DFT results

GaN:Zn,Si (25 and 25 cat%, respectively), layered hexagonal structure with the layers fixed flat, stress-free, one quasi-random Ga24Zn12Si12N48 cell; r²SCAN+rVV10 (remark: not checked against measurements); lattice parameter a 3.253 Å; unit-cell dimension along the c axis 4.641 Å
the 180° domain wall on (21-30) in wurtzite Al0.833Sc0.167N, an IDB* with a kink every 2½ cells, whose step moves those kinks, one random arrangement of 216 sites; r²SCAN+rVV10; unit-cell parameter a in the single-domain state 3.178 Å; c-axis lattice parameter (single domain) 5.009 Å
wurtzite-structure Zn0.67Mg0.33O with 2.08% cation-site occupancy by hafnium and 2.08% charge-compensating metal-site vacancies, stress-free, one quasi-random Zn30Mg16HfO48 cell; HSE06 hybrid DFT (remark: not checked against measurements); lattice parameter a 3.279 Å; unit-cell dimension along the c axis 5.124 Å
zinc blende GaN co-doped with 25% Ca and 12.5% Ta on the cation sites, stress-free, one quasi-random Ga30Ca12Ta6N48 cell; DFT-LDA (remark: not checked against measurements); lattice parameter a 4.668 Å
B-substituted Al0.67Sc0.33N in the layered hexagonal phase, kept flat, with B at 8.33% cation-site occupancy, clamped to the wurtzite phase's (0001) plane at 0% biaxial strain, one quasi-random Al28Sc16B4N48 cell; DFT (PBEsol) (remark: not checked against measurements); lattice parameter a 3.252 Å; unit-cell dimension along the c axis 4.560 Å
polar orthorhombic Hf0.5Zr0.5O2 (space group 29) with cation-site Gd at 6.25% and compensating O vacancies on 1.56% of the O sublattice, (001) film at +2% biaxial strain, one quasi-random Hf15Zr15Gd2O63 cell; DFT-LDA (remark: not checked against measurements); lattice parameter a 5.317 Å; b-axis length 5.115 Å; unit-cell dimension along the c axis 4.979 Å
Pca2_1 ZrO2:(La,Al) with 3.12% La and 3.12% Al on the cation sublattice and 1.56% charge-compensating V_O on the O sublattice, stress-free, one quasi-random Zr30LaAlO63 cell; DFT (PBEsol) (remark: not checked against measurements); lattice parameter a 5.256 Å; b-axis length 5.040 Å; unit-cell dimension along the c axis 5.089 Å
NaCl-type LaS; r2SCAN meta-GGA (remark: without dispersion, so weakly bound layers or chains may lie too far apart); lattice parameter a 5.890 Å; vs measured: a = 5.854 Å
perovskite SrHfO3, (111) film at 0% biaxial strain, space group Pnma, pseudocubic axes a ≤ b ≤ c; DFT-LDA (remark: not checked against measurements); lattice parameter a 4.028 Å; cell length b 4.044 Å; length of lattice vector c 4.044 Å; formula-unit volume 65.88 Å3; average bond angle at the anions bridging octahedra 155.6 deg; maximum angular distortion of the unit cell from 90° 0.2 deg
TiO2 in the anatase structure with Ti-site substitution of 1 Sn per 8 f.u., (001) film at -2% biaxial strain, space group P-42m, the ideal anatase cell's axes a ≤ b; DFT-LDA (remark: not checked against measurements; its symmetry isn't settled); lattice parameter a 3.683 Å; cell length b 3.683 Å; length of lattice vector c 9.975 Å; formula-unit volume 33.83 Å3
polar orthorhombic (Pca21) HfO2 with Gd on 3.12% of the cation sites, Sc on 3.12% of the cation sites and compensating vacancies on 1.56% of the O sites, stress-free, one quasi-random Hf30GdScO63 cell; r2SCAN meta-GGA (remark: not checked against measurements); lattice parameter a 5.253 Å; b-axis length 5.043 Å; unit-cell dimension along the c axis 5.084 Å
B-substituted AlN in the layered hexagonal phase, kept flat, with B at 4.17% cation-site occupancy, clamped to the wurtzite phase's (0001) plane at -3% biaxial strain, one quasi-random Al46B2N48 cell; DFT-LDA (remark: not checked against measurements); lattice parameter a 2.975 Å; unit-cell dimension along the c axis 4.672 Å
anatase TiO2 with 1 Hf for Ti in 8 formula units, (001) film at +2% biaxial strain, space group P2, the ideal anatase cell's axes a ≤ b; DFT-LDA (remark: not checked against measurements); lattice parameter a 3.842 Å; cell length b 3.842 Å; length of lattice vector c 9.350 Å; formula-unit volume 34.51 Å3; maximum angular distortion of the unit cell from 90° 0.1 deg
rutile TiO2–SiO2 with (110) superlattice ordering, 3 and 1 cation planes in turn, stress-free, space group Pmma, the ideal rutile cell's axes a ≤ b; r²SCAN+rVV10 (remark: not checked against measurements; functionals give different space groups); lattice parameter a 4.529 Å; cell length b 4.529 Å; length of lattice vector c 2.864 Å; formula-unit volume 29.38 Å3; maximum angular distortion of the unit cell from 90° 0.6 deg
perovskite LaAlO3, (111) film at +2% biaxial strain, space group R-3c, pseudocubic axes a ≤ b ≤ c; r²SCAN+rVV10 (remark: not checked against measurements); lattice parameter a 3.819 Å; cell length b 3.819 Å; length of lattice vector c 3.819 Å; formula-unit volume 55.67 Å3; average bond angle at the anions bridging octahedra 168.2 deg; maximum angular distortion of the unit cell from 90° 1.1 deg
polar orthorhombic Hf0.5Zr0.5O2 (space group 29) with cation-site Co at 9.38% and compensating O vacancies on 4.69% of the O sublattice, stress-free, one quasi-random Zr15Hf14Co3O61 cell; DFT (PBEsol) (remark: not checked against measurements); lattice parameter a 5.199 Å; b-axis length 5.033 Å; unit-cell dimension along the c axis 5.056 Å